Calculated properties

Crystal	Symmetry	Case	experiment	Functional	Remark	Result
HgMg4S5	I-4	-	-	vdW-DF2	-	energy at which optical absorption first reaches 10 per micrometre 3.131 eV; reflectivity R(λ = 589 nm) 18.38 %; refractive index n (λ = 589 nm) 2.501; optical extinction coefficient at a wavelength of 589 nm 0.000; refractive index n (λ = 193 nm) 2.160; optical extinction coefficient at a wavelength of 193 nm 1.704
Gd2Zn2In	P4/mbm	at the lattice parameters of Gd2Cu2In	-	hybrid DFT (HSE06)	-	N(E) within ~0.2 eV of EF 0.456 states/eV per atom; spin polarisation near the Fermi level -3.92 %; maximum local spin moment 7.273 μ_B
CdVO3	I4/mcm	-	CdVO3 (Pnma): net moment 0.2 μB/atom (roughly, at 2 K, by SQUID magnetometry, on a polycrystal)	PBEsol+SOC	-	net spin moment 0.0 Bohr magnetons per atom
Li4Pd2GaAl	P-6m2	-	-	PET-OMat-S (machine-learned potential)	-	Hill-averaged shear modulus GH 14.50 GPa; E_Hill 39.55 GPa; elastic tensor component C11 104.0 GPa; elastic tensor component C12 69.31 GPa; elastic tensor component C13 30.43 GPa; elastic tensor component C33 41.71 GPa
TaMoCr2C2	Pm	-	-	DFT (PBEsol)	-	heat of formation -0.2 eV atom⁻¹
NbVNi6	P-6m2	-	-	DFT (PBEsol)	-	length of lattice vector a 5.006 Å; c lattice constant 4.185 Å; calculated density 9.069 g/cm³; average nearest-neighbour interatomic distance 2.474 Å
Mg5HgS4Se2	P3m1	-	-	hybrid DFT (HSE06)	-	length of lattice vector a 4.122 Å; c lattice constant 19.86 Å; calculated density 3.457 g/cm³; average nearest-neighbour interatomic distance 2.477 Å; shortest Hg–X distance (X in the first shell) 2.546 Å; maximum first-shell Hg–neighbour separation r_max 2.671 Å
LaPdIn	P-6m2	-	-	DFT (PBEsol)	without LO-TO splitting	highest phonon wavenumber at q = 0 (without LO–TO splitting) 171 cm^-1
CaLaPd2As2	P-3m1	-	-	PET-OMat-S (machine-learned potential)	without LO-TO splitting	highest phonon wavenumber at q = 0 (without LO–TO splitting) 209 cm^-1
RuCo2NiSi2	P3m1	-	-	PET-OMat-S (machine-learned potential)	without LO-TO splitting	highest phonon wavenumber at q = 0 (without LO–TO splitting) 364 cm^-1
Na3BrI2	P1	P1 order with 50% unlike pairs	-	MACE-MPA-0 (machine-learned potential)	-	cell volume per atom 42 Å3/atom
Sr2Ni3O8	C2/m	-	-	DFT (r2SCAN)	-	CBM effective mass 2.27 m0
Gd2Ag2In	P4/mbm	-	-	DFT (r2SCAN)	-	bulk modulus 70 GPa
MgV2O5	Cmcm	-2.4% strain applied along the [001] axis	-	DFT (r2SCAN)	-	cell volume per atom 12 Å3/atom
NaSbSe2	C2/c	-	-	DFT (PBEsol)	-	heat of formation -0.6 eV atom⁻¹
Ag2MgSiO4	I-4	at 8 GPa	-	hybrid DFT (HSE06)	-	ΔV/V0 -6.285 %